Simulation summary

1. IrO2 (space group Pa-3), -1.5% biaxial strain in the (001) plane: PET-OMat-S (machine-learned potential) volume 9.8 Å³/atom; vs experiment: unstrained IrO2 (P42/mnm): volume = 10.68 Å³/atom (diffraction)
2. tetragonal WPd2Pt (space group #139), +4.5% biaxial strain in (001), no Poisson relaxation: MS-B86bl calculated band gap 0.00 eV
3. tetragonal BiOBr (space group P4/nmm), -4.5% biaxial strain in the (001) plane: PET-OMAD-S+D3(BJ) (machine-learned potential) (remark: doubtful: it relaxed to a cell whose proportions differ from the given one's by over 8%) volume 19.2 Å³/atom; vs experiment: unstrained BiOBr (P4/nmm): volume = 20.64 Å³/atom (diffraction)
4. orthorhombic Pt2FeNi (space group #44): PBEsol density 15.86 g/cm³, mean distance to the nearest neighbour 2.471 Å, lattice constant a 2.758 Å, lattice constant b 4.349 Å, lattice constant c 8.809 Å, mean distance from the Ni site to its 2 nearest neighbours 2.357 Å; vs experiment: Pt2FeNi (ferronickelplatinum, P4/mmm): density = 15.39 g/cm³ (calculated from X-ray cell)
5. monoclinic C6N6Te3 (space group #11): HSE06+D3(BJ) calculated band gap 0.73 eV
6. monoclinic CuSnO2 (space group #12), -4.5% biaxial strain in (010), no Poisson relaxation: rVV10 largest spin moment on one atom 0.510 μB, energy relative to the unstrained cell 24.13 meV/atom, mean in-plane stress, positive in tension -5.353 GPa
7. monoclinic Hg2SO4 (space group #13), biaxially strained by +2.4% in the (001) plane: r2SCAN+D3(BJ) calculated band gap 2.14 eV
8. monoclinic Sb2Ga2SSe5 (space group #8): PET-MAD-S 1.6+D3(BJ) (machine-learned potential) volume 24.1 Å³/atom